DFT results

Fe2 Mo1 O4 (space group No. 74) | r2SCAN+U | computed direct gap E_g^dir 0.62 eV
P2BrCl7 (space group P21) | r2SCAN+rVV10 | computed direct gap E_g^dir 2.50 eV
Al1 Ga1 Te4 Tl2 (space group No. 121) | HSE06 | computed direct gap E_g^dir 1.06 eV
As4 B1 Ir1 Si3 (space group No. 1) | HSE06 | computed direct gap E_g^dir 2.25 eV
Mn1 O6 Sr2 Ta1 (space group No. 87) | HSE06 | computed direct gap E_g^dir 2.85 eV
Au1 Cl1 Te2 (space group No. 63) | HSE06 | computed direct gap E_g^dir 0.84 eV
Ag1 Ge1 S7 Y3 (space group No. 173) | HSE06 | computed direct gap E_g^dir 2.92 eV | D_calc 4.48 g/cm³ | energy above the convex hull of competing phases 32 meV atom⁻¹
Ag2CO3 (space group C2/m) | HSE06 | computed direct gap E_g^dir 2.63 eV
Na2 O2 Zn1 (space group No. 14) | HSE06 | computed direct gap E_g^dir 3.12 eV
Cu1 Lu1 Te2 (space group No. 160) | HSE06 | computed direct gap E_g^dir 2.00 eV
ZrSi3C4 (space group P3m1) | PBE | computed direct gap E_g^dir 0.49 eV
Al1 As2 Cs2 K1 (space group No. 71) | HSE06 | computed direct gap E_g^dir 1.12 eV
O4 Pt2 Th1 (space group No. 88) | HSE06 | computed direct gap E_g^dir 1.91 eV
Hg1 O6 V2 (space group No. 12) | HSE06 | computed direct gap E_g^dir 3.97 eV
Pb2Hg4CdF10 (space group P4/mmm) | r²SCAN | computed direct gap E_g^dir 2.94 eV
NaBiHf2O6 (space group Imm2) | HSE06 | computed direct gap E_g^dir 4.61 eV | D_calc 8.60 g/cm³ | energy above the convex hull of competing phases 40 meV atom⁻¹
Li2 O4 W1 (space group No. 122) | HSE06 | computed direct gap E_g^dir 6.65 eV | D_calc 4.89 g/cm³ | energy above the convex hull of competing phases 27 meV atom⁻¹
C1 Li2 O3 (space group No. 20) | HSE06 | computed direct gap E_g^dir 7.60 eV; vs measured: C1 Li2 O3 (C2/c): optical gap 7.5 eV (roughly, between 7.1 and 7.6 eV by the onset's assumed shape, at 295 K, by reflection electron energy loss spectroscopy)
CaAgSb (space group Pnma) | HSE06 | computed direct gap E_g^dir 0.84 eV
F6 Na1 Rb2 Tl1 (space group No. 225) | r²SCAN | computed direct gap E_g^dir 4.40 eV
Ag1 Cr1 F7 Fe1 (space group No. 9) | r2SCAN+U | computed direct gap E_g^dir 1.84 eV
Ba1 F6 Ni1 (space group No. 166) | HSE06 | computed direct gap E_g^dir 4.06 eV
In2TiBr6 (space group Fm-3m) | HSE06 | computed direct gap E_g^dir 2.32 eV
CsHSO4·H2O (space group No. 1) | HSE06 | computed direct gap E_g^dir 7.26 eV
AgYCdTe3 (space group R3m) | HSE06 | computed direct gap E_g^dir 2.07 eV
defect pyrochlore TlTaO3 | PBE | computed direct gap E_g^dir 1.24 eV
Au1 Cr1 Te2 (space group No. 166) | r²SCAN | computed direct gap E_g^dir 0.97 eV
Be1 Cr1 F4 (space group No. 15) | r2SCANh | computed direct gap E_g^dir 4.54 eV | D_calc 2.79 g/cm³
Br3 I3 La1 Na3 (space group No. 146) | HSE06 | computed direct gap E_g^dir 4.76 eV
PbF2 (space group P4/nmm) | PBE0 | computed direct gap E_g^dir 6.12 eV | computed band gap with SOC 5.69 eV | D_calc 8.54 g/cm³ | energy above the convex hull of competing phases 54 meV atom⁻¹; vs measured: PbF2 (CaF2 type, Fm-3m): band gap 5.0 eV (approximate); PbF2 (cubic, Fm-3m): band gap 5.0 eV; PbF2 (phase not stated): density 8.2 g/cm³
Ca1 I4 Sr1 (space group No. 119) | r2SCAN+rVV10 | computed direct gap E_g^dir 4.21 eV
Co1 O6 Si2 Sr1 (space group No. 15) | r2SCAN+U | computed direct gap E_g^dir 3.71 eV